DFT results

Crystal  Space group  System  Method  Result  measured
trigonal ordered W0.5Mo0.5Al5  P312  +1% [1-100] uniaxial strain  LDA  DOS near EF (about ±0.4 eV) 0.198 states/eV per atom  -
orthorhombic CsBaFeO3  Cmce  -  PBE+U  atomic volume 20 Å³/atom  -
orthorhombic AgF2  -  -  r²SCAN+D3(BJ)  lattice constant a 5.206 Å; b-axis length 5.645 Å; density 5.926 g/cc; average nearest-neighbor distance ⟨dNN⟩ 2.085 Å; distance from silver to the closest atom in its first coordination shell 2.085 Å; longest Ag bond length in the first coordination shell 2.092 Å  a = 5.073, b = 5.529, c = 5.813 Å (diffraction, on the paper's own axes), density 5.942 g/cm³ (293 K)
trigonal LaCeO3  P3m1  -  CHGNet 0.3.0 (machine-learned potential)  atomic volume 16 Å³/atom  -